Computed values

With LDA, we obtain for Ga₂InAs₂Sb (space group Imm2, No. 44) a frequency of the lowest Γ-point optical mode (negative values denote imaginary frequencies) of 45.49 cm⁻¹. Calculations on KCs (space group Pm-3m, No. 221) (-1% (001) biaxial strain) with PET-OMat-S (machine-learned potential) yield a frequency of the lowest Γ-point optical mode (negative values denote imaginary frequencies) of 43.71 cm⁻¹. With PBE, we obtain for LuTaO4 (space group P-4m2) a frequency of the lowest Γ-point optical mode (negative values denote imaginary frequencies) of -159.1 cm⁻¹ and a ⟨ε_∞⟩ of 5.721. Experimentally, LuTaO4 (M'-type fergusonite, P2/a, P2/c) has an electronic permittivity of 4.18 (ceramic, 300 K, infrared reflectivity fit). With PBEsol, we obtain for GeSiC₂ (space group P3m1, No. 156) (+3.6% (11-20) biaxial strain) a frequency of the lowest Γ-point optical mode (negative values denote imaginary frequencies) of 200.5 cm⁻¹. Calculations on AlGa₂PAs₂ (space group Imm2, No. 44) with PET-OMat-S (machine-learned potential) yield a frequency of the lowest Γ-point optical mode (negative values denote imaginary frequencies) of 70.96 cm⁻¹. Calculations on GaBP₂ (space group P3m1, No. 156) (+0.8% (0001) biaxial strain) with PBE+D3(BJ) yield a frequency of the lowest Γ-point optical mode (negative values denote imaginary frequencies) of 111.8 cm⁻¹. Calculations on Ge₅Si₃ (space group P3m1, No. 156) (uniaxial strain ε = -0.8% along [11-20]) with PBEsol yield a frequency of the lowest Γ-point optical mode (negative values denote imaginary frequencies) of 51.69 cm⁻¹. With PBEsol, we obtain for zirconium titanate (space group Pmma, No. 51) (-3% (001) biaxial strain) a frequency of the lowest Γ-point optical mode (negative values denote imaginary frequencies) of -108.6 cm⁻¹, a ⟨ε_∞⟩ of 5.458 and an isotropically averaged refractive index n(λ → ∞) of 2.336. In the lab, ZrTiO4 (Pbcn) shows a refractive index of 2.2 (film, at 500 nm). With PBE, we obtain for a 2D sheet of niobium disulphide (biaxial strain ε_∥ = +2%) a frequency of the lowest Γ-point optical mode (negative values denote imaginary frequencies) of 193.6 cm⁻¹. Calculations on SnSi₃ (space group Fmm2, No. 42) (under biaxial strain of +1.5% in the (010) plane, other dimensions fixed) with SevenNet-l3i5 (machine-learned potential) yield a frequency of the lowest Γ-point optical mode (negative values denote imaginary frequencies) of 136.3 cm⁻¹. With r2SCAN, we obtain for zirconium mononitride (space group P6₃/mmc, No. 194) (at the lattice parameters of NbN) a frequency of the lowest Γ-point optical mode (negative values denote imaginary frequencies) of 212.4 cm⁻¹. Calculations on ZnBa₂N₂ (space group I4/mmm, No. 139) (under biaxial strain of -3% in the (100) plane, other dimensions fixed) with PBEsol yield a frequency of the lowest Γ-point optical mode (negative values denote imaginary frequencies) of 49.04 cm⁻¹. With LDA, we obtain for SnAl (space group P-6m2, No. 187) a frequency of the lowest Γ-point optical mode (negative values denote imaginary frequencies) of 134.9 cm⁻¹. Calculations on Fe₃Ru₃Y₂Si₄ (space group P2/m, No. 10) with PET-OMat-S (machine-learned potential) yield a frequency of the lowest Γ-point optical mode (negative values denote imaginary frequencies) of -25.90 cm⁻¹. Calculations on MoSeTe (space group P-3m1, No. 164) with PBE+D3(BJ) yield a frequency of the lowest Γ-point optical mode (negative values denote imaginary frequencies) of 31.19 cm⁻¹. Calculations on AlCoRuNb (space group P4mm, No. 99) (under uniaxial strain of +2% in the [001] direction, other dimensions fixed) with SevenNet-0 (machine-learned potential) (remark: doubtful: it relaxed to a cell whose proportions differ from the given one's by over 8%) yield a frequency of the lowest Γ-point optical mode (negative values denote imaginary frequencies) of 82.60 cm⁻¹. Calculations on YSc4N5 (space group R-3m) with SevenNet-0 (machine-learned potential) yield a frequency of the lowest Γ-point optical mode (negative values denote imaginary frequencies) of 100.3 cm⁻¹. With PET-MAD-S 1.6 (machine-learned potential), we obtain for MoZrN₂ (space group P-6m2, No. 187) a frequency of the lowest Γ-point optical mode (negative values denote imaginary frequencies) of 173.4 cm⁻¹. With MS2, we obtain for GeSnO₄ (space group Cmmm, No. 65) a frequency of the lowest Γ-point optical mode (negative values denote imaginary frequencies) of 123.5 cm⁻¹. Calculations on CdZnCu₈O₁₀ (space group R-3m, No. 166) with MACE-MPA-0 (machine-learned potential) yield a frequency of the lowest Γ-point optical mode (negative values denote imaginary frequencies) of -178.6 cm⁻¹. With MACE-MPA-0 (machine-learned potential), we obtain for epsilon-FeSi (space group P213) (at 2 GPa) a frequency of the lowest Γ-point optical mode (negative values denote imaginary frequencies) of 184.2 cm⁻¹. Calculations on HfTiOs2As2 (space group Amm2) with PET-OMat-S (machine-learned potential) yield a frequency of the lowest Γ-point optical mode (negative values denote imaginary frequencies) of 23.10 cm⁻¹. With PBE+D3(BJ), we obtain for molybdenum sulfoselenide (space group P-3m1, No. 164) (+1.2% (0001) biaxial strain) a frequency of the lowest Γ-point optical mode (negative values denote imaginary frequencies) of 30.69 cm⁻¹, a ⟨ε_∞⟩ of 13.79 and an isotropically averaged refractive index n(λ → ∞) of 3.713. With PBE, we obtain for HgZnSeTe (space group Pmm2) a frequency of the lowest Γ-point optical mode (negative values denote imaginary frequencies) of 31.58 cm⁻¹.